Calculated properties

crystal & space group & case & functional & remark & result & measured \\
\hline
Pb3S2Se & P-3m1 & - & GGA-PBEsol & - & modulus of rigidity (Hill average) 31.91 GPa; Hill-averaged Young's modulus 80.81 GPa; C$_{11}$ 98.28 GPa; C$_{12}$ 29.93 GPa; C$_{13}$ 44.88 GPa & - \\
Li4NbAu3O8 & C2/m & - & SevenNet-l3i5 (machine-learned potential) & without LO-TO splitting & highest optical phonon frequency at Γ 613 cm⁻¹ & - \\
ordered BaZr$_{0.5}$Ti$_{0.5}$O$_{3}$ & Pmm2, orthorhombic & at p = 2 GPa & PW91 & - & calculated E$_{gap}$ 2.4 eV & BaZr0.5Ti0.5O3 (alloy, Pm-3m) at ambient pressure: band gap = 3.3 eV (diffuse reflectance) \\
ordered CrZr$_{0.5}$Ti$_{0.5}$N$_{2}$ & Pmm2, orthorhombic & - & MACE-MPA-0 (machine-learned potential) & - & modulus of rigidity (Hill average) 90.02 GPa; Hill-averaged Young's modulus 236.3 GPa; Hill-averaged Poisson ratio 0.312; polycrystalline longitudinal sound velocity 7.173 km/s; polycrystalline shear wave velocity 3.746 km/s; Debye characteristic temperature from elastic data 585.5 K & - \\
ZrCl4 & P2/c & -3% uniaxial strain along [100] & optB88-vdW & doubtful & directionally averaged hole effective mass (harmonic mean) 1.536 m_0 & - \\
Ga$_{3}$Ni$_{2}$ & P$\bar{3}$m1, trigonal & - & r²SCAN & - & D(E) averaged from about 0.2 eV below to about 0.2 eV above E$_{F}$ 0.260 states/eV per atom & - \\
ordered HgSe$_{0.4}$Te$_{0.6}$ & I$\bar{4}$m2, tetragonal & - & PET-OMAD-S (machine-learned potential) & - & V/N 32 Å³/atom & - \\
CoFe$_{2}$Mn$_{2}$Ni$_{3}$ & P4mm, tetragonal & - & SevenNet-0 (machine-learned potential) & - & V/N 11 Å³/atom & - \\
Al$_{2}$As$_{2}$GaP & P3m1, trigonal & ε$_{biax}$ = +2% in the (0001) plane, all other strains zero & GGA-PBEsol & without LO-TO splitting & highest optical phonon frequency at Γ 384 cm⁻¹ & - \\
GaAl4P5 & Imm2 & - & LDA & doubtful & conduction-band effective mass 0.32 m_0 & - \\
NbWMo2S8 & Pmm2 & -1% biaxial strain in the (010) plane & r²SCAN & - & D(E) averaged from about 0.4 eV below to about 0.4 eV above E$_{F}$ 0.214 states/eV per atom & - \\
Al$_{2}$IrPt & P4/mmm, tetragonal & - & MACE-MPA-0 (machine-learned potential) & - & V/N 14 Å³/atom & - \\
AlGaInN$_{3}$ & P3m1, trigonal & - & PBEsol+D3 & - & E$_{f}$ -0.6 eV/atom & - \\
AuBaFTe & P4/nmm, tetragonal & - & r²SCAN & doubtful: it includes the strain energy of another functional's geometry & E$_{f}$ -2.0 eV/atom & - \\
SnSiC2 & P-6m2 & - & r²SCAN+rVV10 & - & density ρ 4.163 g/cc; avg. NN distance r$_{NN}$ 1.945 Å; lattice parameter along the a axis 3.368 Å; unit-cell parameter c 6.934 Å; average distance from the Sn site to its 3 nearest neighbors 1.945 Å & - \\
2H-Si$_{0.5}$Ge$_{0.5}$ & - & - & PBE0 & - & calculated E$_{gap}$ 1.7 eV & Si0.5Ge0.5 (alloy, amorphous): optical gap = 1.43 eV (film, hydrogenated a-Si,Ge:H, about 50 at.% Ge, magnetron sputtered, Tauc plot) \\
Al$_{4}$OsRu & C2/m, monoclinic & [010], [100] shear strain component = +1.2% & GGA-PBEsol & - & avg. NN distance r$_{NN}$ 2.579 Å; minimum first-shell distance around Os 2.589 Å; distance from Os to its farthest first-shell neighbor 3.141 Å & - \\
Fe2ZrSi2 & I4/mmm & -2.4% biaxial strain in the (001) plane & GGA-PBEsol & - & lattice strain Δd/d$_{0}$ of the (001) planes 2.679 % & - \\
Bi$_{3}$GeSbTe$_{7}$ & P3m1, trigonal & - & rev-vdW-DF2 & - & calculated E$_{gap}$ 0.4 eV & - \\
B2 ruthenium monoaluminide & Pm$\bar{3}$m, cubic & under biaxial strain of +0.75% in the (111) plane & PET-MAD-S 1.6 (machine-learned potential) & - & V/N 13 Å³/atom & unstrained RuAl (Pm-3m): volume = 13.39 Å³/atom (diffraction) \\
Mn2NCl & P3m1 & - & GGA-PBE & - & D(E) averaged from about 0.2 eV below to about 0.2 eV above E$_{F}$ 0.592 states/eV per atom; mean magnitude of the group velocity on the Fermi surface 1.946 10⁵ m/s; spin polarization around the Fermi energy 26.73 %; max. atomic spin moment m$_{s}$ 3.265 μB & - \\
GeNiPdSi & Pm, monoclinic & - & LDA & - & V/N 14 Å³/atom & - \\
CuInS & Cmme, orthorhombic & - & GGA-PBE & - & E$_{f}$ -0.1 eV/atom & - \\
SrCaZr2O6 & Pmm2 & - & HSE06@PBE & - & calculated smallest direct gap 5.570 eV & - \\